Simulation summary

- A15 Mo3Sn, (001) biaxial strain, ε = -1%: CHGNet 0.3.0 (machine-learned potential) volume per atom 16.8 Å3/atom
- Ba2HfOS3 in Immm: DFT-PBEsol hole eff. mass (directional harmonic avg.) 0.597 m_e, VRH shear modulus G 38.58 GPa, Young's modulus (Voigt–Reuss–Hill average) 99.15 GPa, Poisson's ratio (Voigt–Reuss–Hill average) 0.285, longitudinal sound velocity vl (polycrystalline) 4.730 km s⁻¹
- Mg2B in P-3m1: DFT-HSE06 (remark: without LO-TO splitting) highest Γ-point phonon frequency 829 1/cm
- TiMo3Ga2C2 in P3m1: DFT-r2SCAN length of lattice vector a 3.051 angstrom, lattice parameter c 13.13 angstrom, density 7.834 g/cc, mean nearest-neighbour (NN) spacing 2.267 angstrom
- CdCN2 in I-42d: DFT-PBEsol lowest optical phonon frequency at Γ (imaginary shown as negative) 29.18 1/cm
- calcium magnesium telluride (CaMgTe2) in R-3m, under biaxial strain of -3.6% in the (0001) plane, other dimensions fixed: HSE06+BSE RI at 589 nm (incl. excitons) 3.087
- VMo2S5Se in P3m1: PBEsol+SOC electronic density of states near the Fermi level (within about 0.2 eV) 0.248 states/eV per atom, largest local magnetic moment (spin contribution) 0.635 μB, highest atom-resolved orbital moment mL in absolute value 0.001 μB
- Ba3Hf3Sb2P4 in P-1: DFT-HSE06 volume per atom 27.0 Å3/atom
- ScAg5 intermetallic in P-62m: r²SCAN+SOC electronic density of states near the Fermi level (within about 0.2 eV) 0.510 states/eV per atom
- TaNb2Pd6Al3 intermetallic in Cmmm: SCAN (remark: doubtful: it includes the strain energy of another functional's geometry) ΔE_mix vs. P4/mmm NbPd2Al and P4/mmm TaPd2Al -0.949 meV atom⁻¹
- rubidium lithium bromide (RbLiBr2) in Immm, under uniaxial strain of -1.5% in the [100] direction: DFT-PBEsol calculated band gap Eg 4.18 eV
- MgV2S5O in Cm: DFT-PBEsol electron effective mass 2.03 m_e
- ZnAl3 intermetallic in C2/m: DFT-PBEsol compression modulus 83 GPa
- ZrTiPd in P4/nmm: PBEsol+SOC calculated band gap Eg 0.00 eV
- V4W intermetallic in R-3m: DFT-HSE06 calculated band gap Eg 0.00 eV
- Cu2CdGeSSe3 in Cm, at 4 GPa: DFT-r2SCAN lowest optical phonon frequency at Γ (imaginary shown as negative) 41.51 1/cm
- NaMgBN2 in I-4m2: DFT (LDA) (remark: doubtful: it includes the strain energy of another functional's geometry) formation energy per atom -0.87 eV per atom
- Ti6GeSi in P-6m2: WC (remark: doubtful: it includes the strain energy of another functional's geometry) formation energy per atom -0.48 eV per atom
- CaAuLi intermetallic in Imm2, at 6 GPa: DFT-r2SCAN (remark: without LO-TO splitting) highest Γ-point phonon frequency 416 1/cm
- yttrium cobalt silicide (YCo2Si2) in I4/mmm: DFT-r2SCAN volume per atom 14.4 Å3/atom
- cadmium tin bismuth arsenide (Cd2Sn2BiAs3) in C2: SOGGA compression modulus 47 GPa
- Ba2AlAsO6 in Fm-3m: M11-L electron effective mass 0.20 m_e
- beta-TeO3, under uniaxial strain of +1.6% in the [0001] direction: DFT-HSE06 calculated band gap Eg 2.79 eV; vs experiment: unstrained TeO3 (R-3c): optical gap = 3.1 eV (at an unstated temperature, by diffuse reflectance)
- hafnium palladium silicide (HfPdSi) in Pnma: DFT-r2SCAN VRH shear modulus G 102.1 GPa, Young's modulus (Voigt–Reuss–Hill average) 258.4 GPa, Poisson's ratio (Voigt–Reuss–Hill average) 0.265, longitudinal sound velocity vl (polycrystalline) 5.429 km s⁻¹, transverse sound velocity vt of the polycrystalline aggregate 3.070 km s⁻¹, Debye temperature from elastic constants 403.5 K